First-principles data

hafnium zirconate (space group P-4m2), +3% [110] uniaxial strain, lateral dimensions fixed
functional: PBEsol
remark: without LO-TO splitting
ω_max(Γ): 635 cm⁻¹

manganese(III) orthophosphate (space group Cmcm), -2% (001) biaxial strain
functional: SevenNet-0 (machine-learned potential)
strain energy per atom: 5.220 meV atom⁻¹
avg. in-plane stress (+ = tension): -3.786 GPa

S1 Se3 W2, nanosheet
functional: GFN1-xTB (tight binding)
computed energy band gap: 2.08 eV

HfZr2TiO8 (space group Pm), -1% uniaxial strain along [001]
functional: LDA
mean atomic volume: 19.3 Å³ per atom

rock-salt lithium hydride, -1% (001) biaxial strain
functional: PET-OMAD-S (machine-learned potential)
strain energy per atom: 0.451 meV atom⁻¹
avg. in-plane stress (+ = tension): -0.924 GPa

In2 N7 Sc5 (space group I4/mmm), +2% equibiaxial strain in (110), other strain components zero
functional: r²SCAN
electron effective mass: 0.31 mₑ

Hf1 O8 Ti2 V1 (space group P2), +0.8% (010) biaxial strain
functional: PBEsol
highest spin moment of any atom: 0.707 Bohr magnetons
strain energy per atom: 1.445 meV atom⁻¹
avg. in-plane stress (+ = tension): 2.800 GPa

tin(II) oxide (space group Pmn2_1), +1.2% (010) biaxial strain
functional: HSE06@PBE
computed smallest direct gap: 2.853 eV
expt.: unstrained SnO (P4/nmm): smallest direct gap 2.27 eV

Al3 Co1 Ir1 Pt1 (space group P4mm)
functional: PBEsol
mean density of states in a window of roughly ±0.2 eV centred on EF: 0.380 states/eV per atom

MgGeN2 (space group P3m1)
functional: PET-MAD-S 1.6+D3(BJ) (machine-learned potential)
lowest optical-branch frequency at the BZ center (negative for an imaginary mode): 170.0 cm⁻¹

In1 N6 Sc5 (space group P2/m), +0.8% (001) biaxial strain
functional: MACE-MPA-0 (machine-learned potential)
mean atomic volume: 11.8 Å³ per atom

Mo1 O6 W1 (space group P2_1/m), -1% uniaxial deformation along [001]
functional: rev-vdW-DF2
maximum distance from Mo to its first-shell neighbors: 2.103 Å
mean lateral strain ε_lat: 0.075 %

Au10 Bi1 In1 (space group C2), -0.5% (100) biaxial strain
functional: PBEsol
maximum distance from In to its first-shell neighbors: 2.977 Å
strain along the (100) plane normal: 0.585 %

copper(II) sulphide (space group P4_2/mmc)
functional: PBEsol
mean atomic volume: 17.4 Å³ per atom
expt.: CuS (P63/mmc): volume 16.96 Å³/atom (295 K, diffraction)

Nb2 S3 Se1, nanosheet, +4.8% in-plane biaxial strain
functional: LDA
E_vac − EF: 6.25 eV

zinc telluride, +0.75% (001) biaxial strain
functional: AM05
remark: doubtful
⟨ε∞⟩: 9.191
expt.: unstrained ZnTe (F-43m): electronic permittivity 7.28 (300 K)

Ni2GaAs (space group Pmc21), +4.5% shear strain between [010] and [001]
functional: PET-OMat-S (machine-learned potential)
strain energy per atom: 7.709 meV atom⁻¹
τ_shear: 3.981 GPa

PbCaZrSnO6 (space group F-43m)
functional: PBE
remark: doubtful
electron effective mass: 0.38 mₑ

NbFeSb (space group F-43m)
functional: PBE+U
remark: without LO-TO splitting
ω_max(Γ): 254 cm⁻¹

greenockite (cadmium monosulfide), -1.6% (0001) biaxial strain
functional: HSE06@PBE
computed energy band gap: 1.97 eV
expt.: unstrained CdS (P63mc): band gap 2.4 eV (295 K)

C2 Si1 Ti1 (space group P6_3mc)
functional: MACE-MPA-0 (machine-learned potential)
shear modulus (VRH average): 60.18 GPa
Young's modulus E in the Hill approximation: 161.2 GPa
elastic stiffness c11: 277.9 GPa
elastic stiffness c12: 167.9 GPa
elastic stiffness c13: 96.16 GPa
elastic stiffness c33: 248.8 GPa

titanium orthosilicate (space group P-6m2), +3% uniaxial deformation along [1-100]
functional: GW (G₀W₀@PBE)
computed energy band gap: 7.08 eV

N8 Si3 Zr3 (space group C2)
functional: r²SCAN
computed smallest direct gap: 1.958 eV

Ge1 Si3 Ti4 (space group P2/m)
functional: PET-OMat-S (machine-learned potential)
formation energy per atom: -0.52 eV atom⁻¹

Sn2SiC (space group R3m)
functional: LDA
computed energy band gap: 0.00 eV

CuPt-ordered InGaP2 (space group R3m), +3% biaxial strain in the (0001) plane
functional: MACE-MPA-0 (machine-learned potential)
strain energy per atom: 17.32 meV atom⁻¹
avg. in-plane stress (+ = tension): 3.738 GPa

Al5 Cu1 Mo1 W1 (space group P4/mmm), +0.8% (001) biaxial strain
functional: LDA
remark: doubtful
mean density of states in a window of roughly ±0.2 eV centred on EF: 0.122 states/eV per atom

platinum monogermanide (space group I-4m2)
functional: PBEsol+SOC
mean atomic volume: 16.7 Å³ per atom
expt.: PtGe (Pnma): volume 16.14 Å³/atom (diffraction)

Co1 Fe1 (space group Pm-3m), +2% uniaxial deformation along [111]
functional: rSCAN
mean atomic volume: 11.5 Å³ per atom
expt.: unstrained Co1 Fe1 (Pm-3m): volume 11.66 Å³/atom (diffraction)

Al3 Cu1 In2 O8 (space group Cm), -1% (001) biaxial strain
functional: LDA
maximum distance from O to its first-shell neighbors: 2.097 Å
strain along the (001) plane normal: 1.114 %

Ge1 O8 Si1 Zn4 (space group I-4), +1% uniaxial deformation along [110]
functional: r²SCAN
remark: doubtful
directional harmonic mean hole mass ⟨1/mh*⟩⁻¹: 2.721 mₑ

Cd3 Se4 Zn1 (space group P3m1)
functional: PBE
directional harmonic mean hole mass ⟨1/mh*⟩⁻¹: 0.210 mₑ